{"compound": "SnS2", "space_group": "Fd-3m", "system": "(001) surface, 10.6 Å film", "method": "PW91", "valence band maximum below the vacuum level [eV]": 6.05, "measured": "SnS2 (2H polytype, hexagonal layered, P-3m1): ionisation energy 6.44 eV (single crystal, (001) face, 300 K, XPS valence band and secondary electron cut-off)"}
{"compound": "ordered Hf₀.₅Ti₀.₅O₂ (100)", "space_group": "I4̄m2", "system": "3.9 Å film", "method": "WC", "valence band maximum below the vacuum level [eV]": 7.09}
{"compound": "ordered Mg₀.₅Zn₀.₅O (112̄0)", "space_group": "P3m1", "system": "9.8 Å film", "method": "DFT-PBEsol", "valence band maximum below the vacuum level [eV]": 5.76}
{"compound": "C1 O1 Sc2 (112̄0)", "space_group": "P6̄m2", "system": "3.8 Å film", "method": "DFT-PBEsol", "valence band maximum below the vacuum level [eV]": 2.85}
{"compound": "Ag1 K1 O3 Si1 (001)", "space_group": "C2/c", "system": "10.0 Å film", "method": "DFT-PBE", "valence band maximum below the vacuum level [eV]": 3.78}
{"compound": "BiSbSeTe2", "system": "sheet", "method": "r2SCAN+D3(BJ)", "valence band maximum below the vacuum level [eV]": 5.22}
{"compound": "Cd2 S3 Zn1 (100)", "space_group": "I4̄m2", "system": "8.1 Å film", "method": "HSEsol", "valence band maximum below the vacuum level [eV]": 6.67}
{"compound": "MoPtS3Se", "space_group": "Pm", "system": "sheet, 3 layers", "method": "rVV10", "remark": "doubtful", "valence band maximum below the vacuum level [eV]": 5.56}